Calculations on CuInTeS (I2₁2₁2₁) with hybrid DFT (HSE06) yield a calculated smallest valence-to-conduction band separation at the same k-point of 0.78 eV. Calculations on Ca5CdO6 (C2/m) with hybrid DFT (HSE06) yield a calculated smallest valence-to-conduction band separation at the same k-point of 4.90 eV and a calculated band gap with SOC of 4.74 eV. With hybrid DFT (HSE06), we obtain for rhombohedral Sb₂Te₃ a calculated smallest valence-to-conduction band separation at the same k-point of 0.48 eV. With DFT (r2SCAN), we obtain for cubic spinel Zn2GeO4 (Fd-3m) a calculated smallest valence-to-conduction band separation at the same k-point of 2.21 eV. As measured, Zn2GeO4 (willemite, R-3) has a band gap of 4.6 eV. With hybrid DFT (HSE06), we obtain for In2AsP (P-4m2) a calculated smallest valence-to-conduction band separation at the same k-point of 0.82 eV. Calculations on Ag₂HgSiTe₂Se₂ (C2) with hybrid DFT (HSE06) yield a calculated smallest valence-to-conduction band separation at the same k-point of 0.84 eV, a calculated band gap with SOC of 0.68 eV, a mass density of 6.21 g/cm³ and an energy relative to the most stable decomposition products of 57 meV/atom. With hybrid DFT (HSE06), we obtain for Sr2YSbO6 (Fm-3m) a calculated smallest valence-to-conduction band separation at the same k-point of 5.50 eV. Calculations on CaAu₂S₂ (I4₁/amd) with hybrid DFT (HSE06) yield a calculated smallest valence-to-conduction band separation at the same k-point of 2.19 eV, a mass density of 7.28 g/cm³ and an energy relative to the most stable decomposition products of 93 meV/atom. With hybrid DFT (HSE06), we obtain for ScInSe3 (Cmc21) a calculated smallest valence-to-conduction band separation at the same k-point of 1.84 eV. With hybrid DFT (HSE06), we obtain for Ag₂TeI₄ (C2/m) a calculated smallest valence-to-conduction band separation at the same k-point of 1.64 eV. With r2SCAN0, we obtain for α-Li₂O a calculated smallest valence-to-conduction band separation at the same k-point of 8.54 eV, a mass density of 2.12 g/cm³ and an energy relative to the most stable decomposition products of -758 meV/atom. As measured, Li2O (Fm-3m) has a density of 2.013 g/cm³ (given as specific gravity). Calculations on MgBe₃Te₄ (P4̄3m) with hybrid DFT (HSE06) yield a calculated smallest valence-to-conduction band separation at the same k-point of 2.85 eV. With HSEsol, we obtain for Li₂GeO₃ (Cmc2₁) a calculated smallest valence-to-conduction band separation at the same k-point of 5.78 eV, a mass density of 3.59 g/cm³ and an energy relative to the most stable decomposition products of 22 meV/atom. Experiment gives it an optical gap of 6.0 eV and a density of 3.5 g/cm³ (single crystal, 293 K, ultrasonic velocity). Calculations on MgSb₄Se₇ (P3̄m1) with DFT (r2SCAN) yield a calculated smallest valence-to-conduction band separation at the same k-point of 0.52 eV. Calculations on MgHg₄S₅ (I4̄) with hybrid DFT (HSE06) yield a calculated smallest valence-to-conduction band separation at the same k-point of 1.17 eV. With hybrid DFT (HSE06), we obtain for Cu₂TeSe₃ (Cc) a calculated smallest valence-to-conduction band separation at the same k-point of 1.49 eV and a calculated band gap with SOC of 0.97 eV. Calculations on Tb(SH)S (P2₁/m) with hybrid DFT (HSE06) (remark: 4f levels left out) yield a calculated smallest valence-to-conduction band separation at the same k-point of 3.02 eV. With hybrid DFT (HSE06), we obtain for Li₄SrCa₂Si₂N₆ (C2/m) a calculated smallest valence-to-conduction band separation at the same k-point of 3.46 eV and a calculated band gap with SOC of 3.39 eV. With DFT (r2SCAN), we obtain for GaOsO₄ (P2₁/c) a calculated smallest valence-to-conduction band separation at the same k-point of 0.56 eV. With hybrid DFT (HSE06), we obtain for Cd₂TeSe (P4̄m2) a calculated smallest valence-to-conduction band separation at the same k-point of 1.36 eV and a calculated band gap with SOC of 1.11 eV. Calculations on Rb₂Cd₃SnP₄ (Cm) with HSEsol yield a calculated smallest valence-to-conduction band separation at the same k-point of 0.10 eV, a calculated band gap with SOC of 0.10 eV, a mass density of 4.73 g/cm³ and an energy relative to the most stable decomposition products of 0 meV/atom. With hybrid DFT (HSE06), we obtain for chalcopyrite AgGaSe₂ a calculated smallest valence-to-conduction band separation at the same k-point of 1.40 eV. Measurements on it find a band gap of 1.8 eV. Calculations on Cu₂CdSiSe₄ (Pmn2₁) with DFT (r2SCAN) yield a calculated smallest valence-to-conduction band separation at the same k-point of 0.80 eV. With hybrid DFT (HSE06), we obtain for Bi₃In₅O₁₂ (Ia3̄d) a calculated smallest valence-to-conduction band separation at the same k-point of 3.75 eV.